compound & symmetry & case & experiment & method & remark & result \\
\hline
NaTlNiO2 & P21/c & - & - & PBE+U & - & heat of formation -1.06 eV per atom \\
ordered GeS$_{1.5}$Te$_{0.5}$ & R-3m, No. 166 & - & - & SevenNet-l3i5 (machine-learned potential) & - & heat of formation -0.10 eV per atom \\
ordered Mg$_{0.75}$Cd$_{0.125}$Zn$_{0.125}$Se & Cmmm, No. 65 & - & - & LDA & - & mass per unit volume 5.026 g/cm3; mean nearest-neighbor separation 2.681 Å; a-axis lattice constant 7.643 Å; b-axis length 21.67 Å; lattice constant c 3.811 Å; Se-site bond length averaged over the 6 nearest neighbours 2.703 Å \\
HgAsSe$_2$ & R-3m, No. 166 & - & - & PBEsol+D3(BJ) & - & heat of formation -0.09 eV per atom \\
HfRuPtSi$_2$ & I-4m2, No. 119 & - & - & PBE & - & C33 351.8 GPa; C44 66.73 GPa; ħω_p (directional average) 4.884 eV; ab-plane unscreened plasma frequency 4.289 eV; Drude plasma energy ħω_p along the c axis 5.897 eV; mean ρ$_0$ × λ over crystal directions 13.35 10⁻¹⁶ Ω m² \\
BaTiO$_3$ & Amm2, No. 38 & +0.5% biaxial strain in the (001) plane & unstrained BaTiO3 (Amm2): volume = 12.87 Å³/atom (diffraction) & rigid-ion Morse (force field) & doubtful & cell volume per atom 12.9 Å3/atom \\
Zr$_2$RuNiSi$_2$ & R-3m, No. 166 & - & - & PET-OMat-S (machine-learned potential) & - & cell volume per atom 17.6 Å3/atom \\
Sr2SiCO6 & R32 & +3% biaxial strain in the (0001) plane, other dimensions held & - & HSE06@PBE & - & calculated E$_{gap}$ 4.85 eV \\
HgSnMg2O4 & No. 160 & - & - & PBE+D3(BJ) & - & cell volume per atom 14.8 Å3/atom \\
GeZn$_3$O$_4$ & P4/mmm, No. 123 & - & - & PBE & doubtful: it includes the strain energy of another functional's geometry & heat of formation -1.04 eV per atom \\
Si3C5 & P-43m & -2.25% biaxial strain in the (001) plane & - & Tersoff (force field) & without LO-TO splitting & highest optical phonon frequency at Γ 2115 cm⁻¹ \\
LiNiGa2 & Fm-3m & - & - & MACE-MPA-0 (machine-learned potential) & without LO-TO splitting & highest optical phonon frequency at Γ 382 cm⁻¹ \\
ordered Ba$_{0.5}$Sr$_{0.5}$HfO$_3$ & Imm2, No. 44 & +2.25% shear strain between [100] and [010] & - & HSE06@PBE & - & calculated E$_{gap}$ 5.59 eV \\
Sr$_2$GeReO$_6$ & P-3m1, No. 164 & - & - & PBEsol & not the ground state & mass per unit volume 6.519 g/cm3; mean nearest-neighbor separation 2.085 Å; a-axis lattice constant 5.481 Å; lattice constant c 5.190 Å; Re-site bond length averaged over the 6 nearest neighbours 2.033 Å \\
In$_2$GaYN$_4$ & Pm, No. 6 & -2% uniaxial strain along [001] & - & PBEsol & - & electron band mass 0.12 mₑ \\
Cs$_2$AuInI$_6$ & P4/mmm, No. 123 & - & - & PET-OMAD-S (machine-learned potential) & - & bulk modulus B 24 GPa \\
GeSe & - & sheet, -1.5% biaxial strain in its plane & - & LDA & - & calculated E$_{gap}$ 0.60 eV \\
ordered Mg$_{0.5}$Cd$_{0.5}$In$_{0.5}$Ga$_{1.5}$O$_4$ & R3m, No. 160 & - & - & WC & doubtful: it includes the strain energy of another functional's geometry & heat of formation -1.88 eV per atom \\
K$_4$ZnAs$_2$ & R-3m, No. 166 & - & volume = 36.67 Å³/atom (293 K, diffraction) & PET-MAD-S 1.6+D3(BJ) (machine-learned potential) & - & cell volume per atom 35.2 Å3/atom \\
Li$_2$PNbS$_6$ & R3, No. 146 & +2% uniaxial strain along [1-100] & - & optB88-vdW & - & electron band mass 1.35 mₑ \\
CoNi$_3$W$_8$ & Pm-3m, No. 221 & - & - & PW91 & - & total magnetic moment per atom 0.18 μB/atom \\
Sr2HfZrO6 & P21/c & +1.6% biaxial strain in the (001) plane & - & PBE & doubtful & m$_h$* (harmonic average over directions) 7.951 mₑ \\
ordered Zn$_{0.5}$Cd$_{0.5}$Se$_{0.5}$Te$_{0.5}$ & Pmm2, No. 25 & - & - & PBE & - & calculated lowest direct bandgap 0.465 eV \\
ordered ZnSe$_{0.5}$S$_{0.25}$Te$_{0.25}$ & Pm, No. 6 & - & - & PBEsol & - & electron band mass 0.11 mₑ \\
B1 KCl & - & at 2 GPa & KCl (Fm-3m) at ambient pressure: band gap = 8.5 eV & r2SCAN & - & calculated lowest direct bandgap 6.149 eV \\
ordered Sc$_{0.25}$In$_{0.25}$Ga$_{0.5}$N & Pm, No. 6 & - & - & PET-OMat-S (machine-learned potential) & - & cell volume per atom 13.5 Å3/atom \\
Cd$_5$ZnO$_6$ & P-3m1, No. 164 & at 10 GPa & - & HSE06 & doubtful: the step to a band edge, which was taken from another method's bands, may not hold here & calculated lowest direct bandgap 1.230 eV \\
HgMg2SeTe2 & I-4m2 & on the lattice of HgCd2SeTe2 & - & PBE & - & G$_{VRH}$ 13.97 GPa; modulus of elasticity (Hill average) 36.19 GPa; C11 52.77 GPa; C12 14.11 GPa; C13 23.29 GPa \\
HfGe$_2$ & Cmcm, No. 63 & -1% biaxial strain in the (001) plane & - & r2SCAN & - & largest Ge–ligand distance in the first coordination shell 2.852 Å; perpendicular strain ε$_⊥$ along the (001) normal 0.621 % \\
HfNb2CN2 & Imm2 & +2.4% uniaxial strain along [010], other dimensions held & - & PBEsol & - & mean nearest-neighbor separation 2.211 Å; minimum first-shell distance around C 2.178 Å; largest C–ligand distance in the first coordination shell 2.255 Å \\
Ca$_4$NSbBr$_2$ & I-4m2, No. 119 & - & - & revPBE+D3(BJ) & - & electron band mass 0.43 mₑ \\
Nb$_3$WO$_8$ & P2/m, No. 10 & +1% biaxial strain in the (001) plane & - & PBE & - & cell volume per atom 11.9 Å3/atom \\